| crystal | space group | method | remark | volume per atom [Å³/atom] | measured |
|---|---|---|---|---|---|
| HfMg2GeO6 | Cm | PBE | - | 11.5 | - |
| MoVTa2O6 | R3 | PBEsol | - | 10.7 | - |
| Ba3Sr3GaBiO2 | P-4m2 | r2SCAN | - | 29.6 | - |
| In4CdZnS8 | F-43m | PBEsol+D3 | - | 21.4 | - |
| MoWN2 | Pnnm | PET-OMAD-S (machine-learned potential) | - | 9.9 | - |
| SnPb2GeCl8 | P2/m | PET-OMat-S (machine-learned potential) | - | 27.7 | - |
| CoNiAs2 | Pnnm | PBEsol | - | 13.8 | - |
| Ti2LiO4 spinel | - | AM05 | - | 10.5 | volume 10.55 Å³/atom (diffraction) |
| Si4C3Sn | Pm | PET-MAD-S 1.6 (machine-learned potential) | - | 13.4 | - |
| MoSeTe | P6_3mc | PET-OMat-S+D3(BJ) (machine-learned potential) | - | 21.8 | - |
| Se | P3_121 | rev-vdW-DF2 | - | 25.2 | volume 27.26 Å³/atom (diffraction) |
| GeSiO4 | Cmmm | PET-MAD-S 1.6+D3(BJ) (machine-learned potential) | - | 8.5 | - |
| AlGa2As2Sb | Pmn2_1 | PBEsol | - | 24.8 | - |
| NaCl-type BaS | - | PBE+D3 | doubtful | 32.4 | volume 32.58 Å³/atom (diffraction) |
| α-quartz GeO2 | - | PBE | - | 14.4 | volume 13.53 Å³/atom (diffraction) |
| Cd3Zn2Te5 | Imm2 | MACE-MPA-0 (machine-learned potential) | - | 33.8 | - |